orthorhombic SnSi2Ge3 [C222, #21] (-2% biaxial strain in the (001) plane) was studied in DFT-PBEsol, where its cell parameter a equals 5.614 Å, its cell parameter along the b axis equals 16.83 Å, its lattice parameter c equals 5.836 Å, its crystallographic density D_x equals 4.731 g/cm3, its average nearest-neighbour interatomic distance equals 2.432 Å and its minimum first-shell distance around Ge equals 2.397 Å. orthorhombic Pb3CdTe4 [Imma, #74] was studied in DFT-r2SCAN, where its cell parameter a equals 6.467 Å, its cell parameter along the b axis equals 6.477 Å, its lattice parameter c equals 25.45 Å, its crystallographic density D_x equals 7.752 g/cm3 and its average nearest-neighbour interatomic distance equals 3.098 Å. monoclinic Mg2YVO6 [Cc, #9] was studied in DFT-PBE, where its cell parameter a equals 11.20 Å, its cell parameter along the b axis equals 8.244 Å, its lattice parameter c equals 5.914 Å, its crystallographic density D_x equals 3.715 g/cm3, its average nearest-neighbour interatomic distance equals 1.913 Å and its cell angle beta (conventional cell) equals 111.3 °. Within DFT-r2SCAN, tetragonal TiRh [P4/mmm, #123] (+1.2% biaxial strain in the (001) plane) is found to have a cell parameter a of 2.976 Å, a lattice parameter c of 3.357 Å, a crystallographic density D_x of 8.419 g/cm3, an average nearest-neighbour interatomic distance of 2.692 Å, a minimum first-shell distance around Rh of 2.692 Å and a maximum first-shell Rh–neighbour separation r_max of 2.976 Å. Experiment gives unstrained TiRh (P4/mmm) a = 2.988, c = 3.35 Å (diffraction). Experiment gives unstrained TiRh (phase not stated) a density of 8.31 g/cm³. Within PBE+D3(BJ), WCrS2Se2 [P3m1] (-3% biaxial strain in the (0001) plane) is found to have a cell parameter a of 3.066 Å, a lattice parameter c of 12.45 Å, a crystallographic density D_x of 7.504 g/cm3, an average nearest-neighbour interatomic distance of 2.374 Å, a minimum first-shell distance around Cr of 2.279 Å and a maximum first-shell Cr–neighbour separation r_max of 2.402 Å. Within DFT-PBEsol, orthorhombic niobium phosphide [Pnma, #62] is found to have a cell parameter a of 5.962 Å, a cell parameter along the b axis of 3.296 Å, a lattice parameter c of 6.449 Å, a crystallographic density D_x of 6.493 g/cm3, an average nearest-neighbour interatomic distance of 2.481 Å and a minimum first-shell distance around Nb of 2.481 Å. Measurements on NbP (tetragonal, I41md) find a density of 6.5 g/cm³ (298 K). Ni3Cu3Sn2 [Pm] (-1% uniaxial strain along [001]) was studied in DFT-PBE, where its cell parameter a equals 5.364 Å, its cell parameter along the b axis equals 4.329 Å, its lattice parameter c equals 5.356 Å, its crystallographic density D_x equals 9.178 g/cm3, its average nearest-neighbour interatomic distance equals 2.574 Å and its minimum first-shell distance around Sn equals 2.644 Å. Within DFT-PBEsol, orthorhombic PdNiGe2 [Pmn21, #31] (+1.5% uniaxial strain along [001]) is found to have a cell parameter a of 3.427 Å, a cell parameter along the b axis of 5.603 Å, a lattice parameter c of 6.080 Å, a crystallographic density D_x of 8.828 g/cm3, an average nearest-neighbour interatomic distance of 2.408 Å and a minimum first-shell distance around Ni of 2.414 Å.